Calculations on HfNb2Ni4Si8Ta in I4mm (in the ferromagnetic phase) with DFT (PBEsol) yield an atomic volume of 14 Å3/atom.

With PET-MAD-S 1.6 (machine-learned potential), we obtain for TaTcIrAl in P-43m an atomic volume of 15 Å3/atom.

Calculations on BaCu2MgP2 in P-3m1 with SevenNet-0 (machine-learned potential) yield an atomic volume of 19 Å3/atom.

Calculations on LiSe3Ta in Pnma with DFT (PBEsol) yield an atomic volume of 21 Å3/atom.

Calculations on AgBiSn in I4mm with r2SCAN+rVV10 yield an atomic volume of 25 Å3/atom.

Calculations on Hf6PtSn in R-3 with DFT (PBEsol) yield an atomic volume of 20 Å3/atom.

With SOGGA, we obtain for W3Ir in Pm-3n an atomic volume of 15 Å3/atom.

Calculations on NbCu6Al5 in Cmmm with HSE06 hybrid DFT yield an atomic volume of 14 Å3/atom.

Calculations on CrSSe in P3m1 with r2SCAN+rVV10 yield an atomic volume of 19 Å3/atom.

Calculations on K5CuO2Te in P4/mmm with MACE-MPA-0 (machine-learned potential) yield an atomic volume of 29 Å3/atom.

Calculations on CrMn in P4/nmm with DFT (PBEsol) yield an atomic volume of 11 Å3/atom.

Calculations on SiW2 in P-31m (+2% (0001) biaxial strain) with DFT (PBEsol) yield an atomic volume of 18 Å3/atom.

Calculations on GaSSe in P1 with rev-vdW-DF2 yield an atomic volume of 23 Å3/atom.

Measurements on unstrained SiC (F-43m) find a volume of 10.35 Å³/atom (diffraction). Calculations on 3C-silicon carbide in F-43m (+1% (111) biaxial strain) with MEAM (force field) yield an atomic volume of 10 Å3/atom.

With r2SCAN+rVV10, we obtain for HfSe10Zr in Amm2 (-2.4% (001) biaxial strain) an atomic volume of 25 Å3/atom.

With PET-OMat-S (machine-learned potential), we obtain for C5HfTi4 in R-3m an atomic volume of 11 Å3/atom.